We ran r²SCAN+SOC on InVO$_{4}$-V (ε$_{biax}$ = +0.75% in the (100) plane) and found that its calculated smallest direct gap is 1.936 eV. We ran r²SCAN50 on Ag$_{2}$HgSnS$_{3}$Te (space group Cm, No. 8) and found that its calculated smallest direct gap is 3.205 eV. We ran B1WC on SrMgAsO4F (space group C2/c) (on the lattice of CaMgAsO4F) and found that its calculated smallest direct gap is 6.213 eV. We ran GGA-PBEsol on Ga2BN2P (space group Imm2) and found that its calculated smallest direct gap is 1.281 eV. We ran B1WC on Al2B3N5 (space group Imm2) (-1% biaxial strain in the (001) plane) and found that its calculated smallest direct gap is 4.561 eV. When Cs$_{2}$ZrBr$_{5}$I (space group I4mm, No. 107) (ε$_{biax}$ = +1.6% in the (100) plane) is calculated with DD-RSH-CAM, the calculated smallest direct gap is 4.830 eV. When CsK$_{2}$PO$_{4}$ (space group I$\bar{4}$2m, No. 121) (under 5 GPa) is calculated with HSE, the calculated smallest direct gap is 6.150 eV. When K2CdBr2Cl2 (space group C2/m) (-0.75% biaxial strain in the (001) plane) is calculated with r²SCAN, the calculated smallest direct gap is 4.173 eV. We ran GW (G₀W₀@r²SCAN) on Rb$_{2}$La$_{2}$SSe$_{3}$ (space group P3m1, No. 156) (at the lattice parameters of Cs$_{2}$La$_{2}$SSe$_{3}$) and found that its calculated smallest direct gap is 4.015 eV. When Ca$_{6}$Se$_{3}$O$_{2}$ (space group C2/m, No. 12) (ε$_{biax}$ = +1% in the (001) plane) is calculated with GW (G₀W₀@HSE06), the calculated smallest direct gap is 1.865 eV. When Li$_{2}$MgI$_{4}$ (space group Cmmm, No. 65) is calculated with HSE, the calculated smallest direct gap is 4.536 eV. We ran HISS on Ge$_{2}$P$_{2}$Te$_{5}$ (space group P$\bar{3}$m1, No. 164) (at the lattice parameters of Ge$_{2}$As$_{2}$Te$_{5}$) and found that its calculated smallest direct gap is 0.561 eV. We ran GW (G₀W₀@PBE) on CdP2 (space group Pna21) (-1% uniaxial strain along [010]) and found that its calculated smallest direct gap is 2.381 eV. When unstrained CdP2 (P43212) is measured, the band gap is 2.02 eV (single crystal, 293 K). We ran HSE on ferroelectric orthorhombic HfO$_{2}$ (uniaxially strained by -2% along [010]) and found that its calculated smallest direct gap is 6.217 eV. When unstrained HfO2 (monoclinic, P21/c) is measured, the smallest direct gap is 5.61 eV (powder, 300 K, diffuse reflectance). When Ba$_{3}$As$_{2}$Sb (space group P$\bar{6}$2m, No. 189) is calculated with r²SCAN, the calculated smallest direct gap is 0.653 eV. We ran HSE on Cs2MgH4 (space group I4/mmm) (-1.6% uniaxial strain along [100]) and found that its calculated smallest direct gap is 4.252 eV, its energy relative to the unstrained cell is 0.514 meV/atom and its uniaxial stress, positive in tension is -0.524 GPa. We ran DD-RSH-CAM on Se$_{2}$Te (space group C2, No. 5) and found that its calculated smallest direct gap is 1.803 eV. When hexagonal BaBr$_{2}$ (space group P$\bar{6}$2m, No. 189) is calculated with PBE0, the calculated smallest direct gap is 5.684 eV. When CaSn2Te3 (space group Immm) is calculated with r²SCAN, the calculated smallest direct gap is 0.826 eV. We ran HSE on SrLaAuSTe$_{2}$ (space group Cmcm, No. 63) (ε$_{biax}$ = -1.6% in the (001) plane) and found that its calculated smallest direct gap is 1.478 eV. We ran DD-RSH-CAM on tetragonal PbTiO$_{3}$ (space group P4mm, No. 99) and found that its calculated smallest direct gap is 4.433 eV. We ran HSE on Sc$_{2}$InN$_{3}$ (space group P$\bar{3}$m1, No. 164) and found that its calculated smallest direct gap is 3.349 eV. We ran DD-PBE0 on Sr2AlNbO6 (space group Fm-3m) (-0.8% uniaxial strain along [110]) and found that its calculated smallest direct gap is 5.114 eV. When K2CdO2 (space group I4/mmm) is calculated with HSE, the calculated smallest direct gap is 2.978 eV. When Na2La4Ta2S11O (space group P1) (at 6 GPa) is calculated with GGA-PBEsol, the calculated smallest direct gap is 1.178 eV. We ran MVS on rock-salt GaN (space group Fm-3m) (+2% uniaxial strain along [001]) and found that its calculated smallest direct gap is 3.732 eV. In the lab, unstrained GaN (wurtzite, P63mc) shows a band gap of 3.5 eV. We ran vdW-DF3-opt2 on TiW2O8 (space group C2/m) and found that its calculated smallest direct gap is 2.371 eV. When Rb2PbSe2O8 (space group R-3m) is calculated with GGA-PBEsol, the calculated smallest direct gap is 3.906 eV. When Ca$_{3}$SiO$_{5}$ (space group P$\bar{4}$3m, No. 215) is calculated with LDA, the calculated smallest direct gap is 3.412 eV. When Sn$_{2}$As$_{2}$Te$_{5}$ (space group P$\bar{3}$m1, No. 164) (ε$_{biax}$ = -2% in the (0001) plane) is calculated with LDA (remark: doubtful: the gap is so narrow that the bands may be crossed or inverted), the calculated smallest direct gap is 0.236 eV. When HfZrS4 (space group P2/m) (-1% uniaxial strain along [010]) is calculated with CAM-B3LYP, the calculated smallest direct gap is 4.426 eV. When AlBN$_{2}$ (space group Cm, No. 8) (under 3 GPa) is calculated with HSE12, the calculated smallest direct gap is 5.221 eV.